DFT results

beta-ditantalum nitride, scandium-for-tantalum substitution, 1 in every 18 substituted by r²SCAN -> cell length a 5.299 Å, unit-cell edge length c 4.934 Å, ⟨d$_{NN}$⟩ (dopant site, 3-fold coordination) 2.191 Å, relative change in volume per atom 0.422 %
MgLa$_{2}$InN [P4/mmm], cadmium-for-magnesium substitution, 1 in every 6 substituted by r²SCAN -> cell length a 5.112 Å, unit-cell edge length c 4.632 Å, ⟨d$_{NN}$⟩ (dopant site, 2-fold coordination) 2.611 Å, relative change in volume per atom 0.762 %
Ba$_{2}$Lu$_{2}$O$_{5}$ [Ima2], phosphorus-for-oxygen substitution (site 1 of 3), 1 in every 20 substituted by HSE -> cell length a 16.98 Å, b 6.289 Å, unit-cell edge length c 6.167 Å, ⟨d$_{NN}$⟩ (dopant site, 2-fold coordination) 2.635 Å, relative change in volume per atom 2.454 %
antimony telluride (Sb$_{2}$Te$_{3}$) [Fdd2] by GGA-PBEsol -> cell length a 13.15 Å, b 13.71 Å, unit-cell edge length c 7.103 Å, D$_{calc}$ 6.493 g/cm^3, mean nearest-neighbor separation 2.958 Å, minimum interatomic distance 2.918 Å; vs experiment: Sb2Te3 (trigonal, R-3m): density 6.47 g/cm³
ZrTiIr$_{2}$Co$_{2}$Zn$_{2}$ [P$\bar{4}$m2], tantalum-for-zirconium substitution, 1 in every 4 substituted by r²SCAN -> cell length a 4.251 Å, unit-cell edge length c 6.111 Å, ⟨d$_{NN}$⟩ (dopant site, 8-fold coordination) 2.613 Å, relative change in volume per atom -0.749 %
Rh2NiGe [Fm-3m] by r²SCAN -> cell length a 5.917 Å
Zr$_{2}$PdGe$_{2}$ [P4/mbm] by r²SCAN -> cell length a 6.643 Å, unit-cell edge length c 4.052 Å
Ti$_{2}$Ru$_{4}$PtAl$_{3}$ [R3m] by r²SCAN -> cell length a 4.281 Å, unit-cell edge length c 26.18 Å
UFe2P2 [I4/mmm], Nb substituting for U, 1 in 5 by GGA-PBEsol -> cell length a 3.725 Å, unit-cell edge length c 9.201 Å, ⟨d$_{NN}$⟩ (dopant site, 16-fold coordination) 2.900 Å, relative change in volume per atom -1.793 %
Na$_{5}$GaGe$_{2}$ [P2$_{1}$/m] by r²SCAN -> cell length a 5.586 Å, b 9.228 Å, unit-cell edge length c 8.240 Å
BaScAs [P4/nmm] by r²SCAN -> cell length a 4.351 Å, unit-cell edge length c 10.74 Å, D$_{calc}$ 4.201 g/cm^3, mean nearest-neighbor separation 2.993 Å, minimum interatomic distance 2.774 Å
wolframite nickel tungstate, hydrogen-for-oxygen substitution (next to 1 Ni and 2 W), x_H = 12.5% by r²SCAN (remark: not the ground state) -> cell length a 4.570 Å, b 5.688 Å, unit-cell edge length c 4.877 Å, ⟨d$_{NN}$⟩ (dopant site, 3-fold coordination) 2.059 Å, relative change in volume per atom -0.339 %
As2Se3 [C2/m] by rev-vdW-DF2 -> cell length a 13.44 Å, b 3.780 Å, unit-cell edge length c 9.403 Å; vs experiment: a = 13.37, b = 3.73, c = 9.31 Å (powder, diffraction, on the paper's own axes)
InGa3P4 [Amm2], N substituting for P (next to 4 Ga), 1 in 16 by r²SCAN -> cell length a 3.890 Å, b 7.806 Å, unit-cell edge length c 11.02 Å, ⟨d$_{NN}$⟩ (dopant site, 4-fold coordination) 2.098 Å, relative change in volume per atom -3.129 %
Ge$_{6}$C [C2/m], arsenic-for-germanium substitution (site 5 of 6), 1 in every 24 substituted by r²SCAN -> cell length a 16.46 Å, b 3.849 Å, unit-cell edge length c 9.303 Å, ⟨d$_{NN}$⟩ (dopant site, 4-fold coordination) 2.457 Å, relative change in volume per atom 0.569 %
Cs2IrCl4Br2 [I4/mmm], iridium-site bismuth, on 1 of 4 sublattice sites by r²SCAN -> cell length a 7.578 Å, unit-cell edge length c 10.19 Å, ⟨d$_{NN}$⟩ (dopant site, 6-fold coordination) 2.733 Å, relative change in volume per atom 3.046 %